Computed values

rhombohedral Zr₂CO [R-3m]; SevenNet-0 (machine-learned potential); atomic volume 12.7 Å3/atom
rhombohedral magnesium scandium aluminum oxide (MgScAlO₄) [R3m]; MACE-MPA-0+D3(BJ) (machine-learned potential); atomic volume 10.9 Å3/atom
tetragonal barium nickel sulfide (BaNiS₂) [P4/nmm]; PET-OMAD-S (machine-learned potential); atomic volume 20.7 Å3/atom [lab value: volume 21.82 Å³/atom (diffraction)]
HfV2H4 [I41/a]; DFT (PBE); atomic volume 8.2 Å3/atom
rhombohedral indium gallium sulfide (InGaS₃) [R32]; PET-MAD-S 1.6+D3(BJ) (machine-learned potential); atomic volume 19.9 Å3/atom
monoclinic Zr₂GeSi₃O₁₂ [P2]; DFT (r2SCAN); atomic volume 14.9 Å3/atom
tetragonal barium silver oxide (BaAg₂O₂) [I4₁/amd]; MACE-MPA-0 (machine-learned potential); atomic volume 19.7 Å3/atom
orthorhombic Ag-Cu-Al compound AgCuAl₄ [Cmme]; EAM (force field) (remark: doubtful: it relaxed to a cell whose proportions differ from the given one's by over 8%); atomic volume 17.2 Å3/atom
diamond-cubic Ge [Fd-3m]; DFT (PBEsol); atomic volume 23.2 Å3/atom [lab value: volume 22.63 Å³/atom (298 K, diffraction)]
CoNiAl2 [P21]; MEAM (force field); atomic volume 12.5 Å3/atom
monoclinic Pd₃PtGe₂Si₂ [Pm]; PET-OMat-S (machine-learned potential); atomic volume 15.9 Å3/atom
monoclinic Sc₃In₃AlGaN₈ [Cm]; DFT (LDA); atomic volume 10.9 Å3/atom
Na2GeO3 [Cmc21]; MACE-MPA-0 (machine-learned potential); atomic volume 14.5 Å3/atom [lab value: volume 13.78 Å³/atom (diffraction)]
rhombohedral BaSc₂B₂O₇ [R32]; optB88-vdW; atomic volume 17.9 Å3/atom
monoclinic silver copper iodide (AgCuI₂) [P2₁/m]; PET-OMat-S+D3(BJ) (machine-learned potential); atomic volume 27.2 Å3/atom
orthorhombic W-Mo compound W₅Mo [Cmmm]; EAM (force field); atomic volume 15.8 Å3/atom
monoclinic Ti₄Ru₂C₃N₃ [Pm]; DFT (PBEsol); atomic volume 9.7 Å3/atom
C49 zirconium disilicide; DFT (PBEsol); atomic volume 16.3 Å3/atom [lab value: volume 16.71 Å³/atom (diffraction)]
monoclinic Ir₃TeSe₅ [Cm]; DFT (r2SCAN); atomic volume 20.5 Å3/atom
monoclinic Ge₃CSi₁₂ [Pm]; PET-OMAD-S (machine-learned potential); atomic volume 19.0 Å3/atom
MgSb2 [P21/m]; PET-OMat-S (machine-learned potential); atomic volume 27.3 Å3/atom
Cd2SeS [P-4m2]; DFT (LDA); atomic volume 25.9 Å3/atom
monoclinic Ni-Cu compound Ni₂Cu₅ [C2/m]; DFT (PBEsol); atomic volume 11.0 Å3/atom
rhombohedral Mg₃P₂O₈ [R-3m]; DFT (PBE); atomic volume 10.1 Å3/atom [lab value: Mg3P2O8 (P21/c): volume 12.18 Å³/atom (diffraction)]
monoclinic Cu-Hf-Zr compound Cu₂Hf₃Zr [Cm]; SevenNet-l3i5 (machine-learned potential) (remark: doubtful: it relaxed to a cell whose proportions differ from the given one's by over 8%); atomic volume 19.1 Å3/atom
hexagonal TiSe (titanium monoselenide) [P6₃/mmc]; PET-OMat-S (machine-learned potential); atomic volume 17.2 Å3/atom [lab value: volume 17.06 Å³/atom (diffraction)]
rhombohedral Al₄P₃As [R3m]; GFN1-xTB (tight binding); atomic volume 21.5 Å3/atom
trigonal yttrium silver selenide (YAgSe₂) [P3m1]; DFT (LDA); atomic volume 24.5 Å3/atom
cubic sodium silver iodide (NaAg₃I₄) [P-43m]; RPBE; atomic volume 41.9 Å3/atom
monoclinic cobalt nickel tin sulfide (CoNi₂Sn₂S₂) [C2/m]; DFT (PBEsol); atomic volume 15.5 Å3/atom
orthorhombic BaSbO₂Cl [Cmcm]; WC; atomic volume 20.5 Å3/atom [lab value: volume 20.63 Å³/atom (diffraction)]
MgCd2O3 [Cm]; SevenNet-l3i5 (machine-learned potential); atomic volume 15.5 Å3/atom